First-principles data

* BiPt$_2$ [P4/nmm, No. 129], +1% biaxial strain in the (100) plane: PBEsol DOS near E$_F$ (about ±0.2 eV) 0.517 states/eV per atom
* BaFe2P2I2 [Immm], -0.5% uniaxial strain along [100]: PBEsol atomic volume 25.8 Å³ per atom
* TaNbO5 [Pmm2]: PET-OMAD-S (machine-learned potential) atomic volume 13.8 Å³ per atom
* nickeline (NiAs), at 15 GPa: MS2 atomic volume 12.7 Å³ per atom; vs expt.: NiAs (P63/mmc) at ambient pressure: volume 14.07 Å³/atom (diffraction)
* NbTiVO$_6$ [Cm, No. 8], +3% biaxial strain in the (001) plane: HSE06 magnetic moment 0.22 μ_B/atom
* GaBAsSb [R3m, No. 160], at 2.5 GPa: LDA DOS near E$_F$ (about ±0.2 eV) 0.355 states/eV per atom, average electron speed at the Fermi level 9.088 10⁵ m/s
* wurtzite CdS [P6$_3$mc, No. 186]: PBEsol (remark: without LO-TO splitting) ω$_{max}$(Γ) 296 cm^-1; vs expt.: CdS (F-43m): highest zone-centre phonon 246 cm⁻¹ (film, 4.1 nm, 100 K, in situ resonant Raman)
* ordered CdS$_{0.5}$Se$_{0.5}$ [P3m1, No. 156], -4.5% biaxial strain in the (0001) plane: MACE-MPA-0 (machine-learned potential) strain energy 28.71 meV atom⁻¹, direction-averaged in-plane stress σ$_{ip}$ (positive for tension) -3.755 GPa
* MoSeTe, 2D slab: HSE06 theoretical E$_g$^dir 1.965 eV
* In$_2$O$_2$ClBr [Pmm2, No. 25]: SevenNet-0+D3(BJ) (machine-learned potential) min. optical phonon freq. at Γ (imag. as negative) 39.68 cm^-1
* AlInPAs [Pmm2, No. 25], -1% uniaxial strain along [100]: MS2 average electron effective mass 0.30 m_e
* ReWS$_6$ [P4/mmm, No. 123]: PBE theoretical energy gap 0.00 eV
* NbHfCN [P4/mmm, No. 123], +1% biaxial strain in the (001) plane: PBEsol theoretical energy gap 0.00 eV
* ordered W$_{0.6}$Mo$_{0.4}$N [Amm2, No. 38], +0.8% biaxial strain in the (100) plane: PBEsol d$_{max}$ from N to its first coordination shell 2.218 Å, perpendicular strain ε$_⊥$ along the (100) normal -0.514 %
* In3GaP4 [Amm2], C2 order: PBEsol atomic volume 24.0 Å³ per atom
* BiLiK$_2$I$_6$ [Fm$\bar{3}$m, No. 225]: PBEsol atomic volume 41.2 Å³ per atom
* trigonal Te, +3.6% uniaxial strain along [0001]: rev-vdW-DF2 min. optical phonon freq. at Γ (imag. as negative) 74.77 cm^-1
* FeCoNi2B2 [Fmm2], +2.25% shear strain between [100] and [010]: PBE magnetic moment 0.53 μ_B/atom
* CrIn$_2$O$_6$ [P$\bar{3}$1m, No. 162], +1.5% uniaxial strain along [0001]: PBEsol lattice constant a 5.185 Å, c-axis length 4.342 Å, calculated density 6.202 g/cc, mean nearest-neighbor separation 1.913 Å, minimum distance from O to its nearest neighbors 1.841 Å, d$_{max}$ from O to its first coordination shell 1.841 Å
* ordered W$_{0.5}$Mo$_{0.5}$Te$_2$ [Pm, No. 6], +3% biaxial strain in the (001) plane, other dimensions held: PBE+D3(BJ) mean nearest-neighbor separation 2.746 Å, minimum distance from Te to its nearest neighbors 2.697 Å, d$_{max}$ from Te to its first coordination shell 2.875 Å
* BiPd$_2$Sb [P$\bar{6}$m2, No. 187]: PBEsol DOS near E$_F$ (about ±0.2 eV) 0.485 states/eV per atom, average electron speed at the Fermi level 7.814 10⁵ m/s
* ordered SnS$_{1.25}$Se$_{0.75}$ [Cm, No. 8], -2.4% uniaxial strain along [010]: PBEsol strain energy 3.402 meV atom⁻¹, uniaxial stress σ (positive in tension) -1.828 GPa
* ordered In$_{0.5}$Al$_{0.5}$Sb [R3m, No. 160], -1% uniaxial strain along [0001]: PBE average Poisson strain 0.220 %
* Cr$_3$Zr$_6$Hf$_4$Ge [P6$_3$/mmc, No. 194]: PBE magnetic moment 0.00 μ_B/atom